DFT results

Within HSE06, ThHf2O6 (space group C2/m) is found to have a calculated least direct gap of 6.72 eV, a density of 8.71 g/cm³ and an energy above competing phases of 49 meV/atom.

AlF3 (space group P-1) was studied in HSE06, where its calculated least direct gap equals 8.91 eV. Measurements on AlF3 (R-3c) find a band gap of 11.0 eV (approximate value).

Ag₂BeO₄ (space group P4/nmm) was studied in HSE06, where its calculated least direct gap equals 2.22 eV and its calculated band gap with spin-orbit coupling equals 2.11 eV.

Pr₃SbSe₃ (space group C2) was studied in HSE06 (remark: 4f levels left out), where its calculated least direct gap equals 0.86 eV and its calculated band gap with spin-orbit coupling equals 0.74 eV.

LuCuO₂ (space group R3̄m) was studied in HSE06, where its calculated least direct gap equals 4.08 eV and its calculated band gap with spin-orbit coupling equals 3.90 eV.

Within HSE06, MgAl₄SiAs₆ (space group I4̄2d) is found to have a calculated least direct gap of 2.01 eV and a calculated band gap with spin-orbit coupling of 1.93 eV.

Pb₂ZnSi₂O₇ (space group Fddd) was studied in HSE06, where its calculated least direct gap equals 4.56 eV.

CoSbSe (space group P2₁3) was studied in HSE06, where its calculated least direct gap equals 1.33 eV.

BaSnO3 (space group P63/mmc) was studied in r2SCAN, where its calculated least direct gap equals 2.56 eV. As measured, BaSnO3 (cubic perovskite, Pm-3m) has a smallest direct gap of 3.1 eV (single crystal, optical transmission).

Cs₂W₃O₈F₄ (space group C2) was studied in HSE06, where its calculated least direct gap equals 4.23 eV.

Within HSE06, MgCdPtO4 (space group Imma) is found to have a calculated least direct gap of 2.69 eV and a calculated band gap with spin-orbit coupling of 2.70 eV.

SnOF2 (space group C2/c) was studied in HSE06, where its calculated least direct gap equals 3.98 eV and its calculated band gap with spin-orbit coupling equals 3.65 eV.